DFT results

Formula  Space group  System  Theory  Remark  Result  experiment
SmS  Fm-3m, #225  -  PBEsol  -  f → unoccupied band transition energy within Hubbard-I 6.2 eV  -
LiAg2VO4  Pna21, #33  -  r2SCAN  -  crystal density 5.35 g/cm3; energy relative to competing phases 16 meV atom⁻¹; energy of cohesion 4.60 eV/atom  -
Sc4AlN5  I4/m  -  r2SCAN  -  crystal density 4.25 g/cm3; energy relative to competing phases 124 meV atom⁻¹; energy of cohesion 6.31 eV/atom  -
Cs9TaAs8I6  P4  start: HSE06  derived from G0W0@HSE06  -  G0W0 correction to the HSE06 band gap 0.86 eV  -
TaPtCu  Pnma  (011) surface  r2SCAN  -  E_surf 2.33 J m-2  -
NiTi2Te5  P63/mmc, #194  -  r²SCAN+rVV10  the magnetic order is undecided  net spin moment 0.00 μB per atom  -
SrZr3CS5  P-1, #2  -  r2SCAN  -  theoretical band gap 0.00 eV  -
Nb3In  P2/m, #10  -  r2SCAN  -  crystal density 8.67 g/cm3; energy of cohesion 5.44 eV/atom; total density of states (TDOS) at EF 0.857 per eV per atom  -
LaAu2InO4  P-1, #2  treated as non-magnetic  r2SCAN  -  cell volume per atom 15.5 Å^3/atom  -
BaPdO2  Cmcm, #63  -  r2SCAN  -  crystal density 6.60 g/cm3; energy relative to competing phases 71 meV atom⁻¹; energy of cohesion 4.70 eV/atom  -
K2Nb3SbO11  P-1, #2  -  r2SCAN  -  cell volume per atom 12.5 Å^3/atom  -
Sc2MnNi2Ga(01-11)  P-3m1, #164  -  r2SCAN  -  E_surf 1.73 J m-2  -
Li4MoO5(1-10)  P-1, #2  -  r2SCAN  -  E_surf 0.69 J m-2  -
V8WGe  R-3m, #166  -  r2SCAN  -  cell volume per atom 13.7 Å^3/atom  -
NiIn2Te4  P-3m1, #164  -  r2SCAN  -  incompressibility 20 GPa  -
HfNi2N  C2/m, #12  -  the learned potential PET-OMATPES, at its own relaxed structure and not DFT's  -  MLIP-relaxed volume 11.35 Å^3/atom; ML-potential energy of formation for structures optimised with the same potential -0.916 eV/atom; energy relative to competing phases from a machine-learning potential at its own optimized geometries 71 meV atom⁻¹  -
Ba2Sn  Fm-3m  -  r2SCAN  -  formation energy per atom -0.72 eV/atom  -
Mg3O2(SeO3)  R-3m, #166  -  r²SCAN+rVV10  -  cell volume per atom 13.7 Å^3/atom  -
Mn2Cu3Ga  R-3m  (10-14) surface  r2SCAN  -  E_surf 1.78 J m-2  -
BaBiZnF7  P21/c  -  r2SCAN  -  formation energy per atom -3.04 eV/atom  -
Li6Ta4Mn5H30(112)  I-4, #82  treated as non-magnetic  r2SCAN  -  E_surf 1.07 J m-2  -
HfO2  P42/nmc  -  r²SCAN+rVV10  -  crystal density 10.60 g/cm3; energy of cohesion 7.95 eV/atom  HfO2 (monoclinic, P21/c): cohesive energy 7.81 eV per atom (atomization enthalpy at 298 K, thermochemical cycle); HfO2 (tetragonal, P42/nmc): density 10.1 g/cm³
Sc2Ir5SnB2  P4/mbm, #127  -  r2SCAN  -  G-modulus 118 GPa; Young's modulus 305 GPa  -
TaNi9Ga2  P4/mmm, #123  -  r2SCAN  -  formation energy per atom -0.32 eV/atom  -
AgMo2AsS3(010)  Pm, #6  -  r²SCAN+rVV10  -  VBM depth below vacuum 4.94 eV  -
NaMnFe3W2O12  R3, #146  -  r²SCAN+U  -  incompressibility 117 GPa  -
Ca2La4Ni3N6  I4mm, #107  -  r2SCAN  -  G-modulus 51 GPa; Young's modulus 132 GPa  -
TiVN2  Pmmn, #59  -  r2SCAN  -  formation energy per atom -1.62 eV/atom  -
Cs2MoCl6  Fm-3m  -  r²SCAN+U+rVV10  the magnetic order is undecided  net spin moment 0.22 μB per atom  -
LaNiMn2N3  Immm, #71  -  r2SCAN  -  net spin moment 0.00 μB per atom  -
Mn5B3(105)  I4/mcm, #140  -  r2SCAN  -  E_surf 2.55 J m-2  -
anti-CdCl2-type Cs2O  R-3m, #166  -  r2SCAN  -  cell volume per atom 34.2 Å^3/atom  volume 33.10 Å³/atom (diffraction)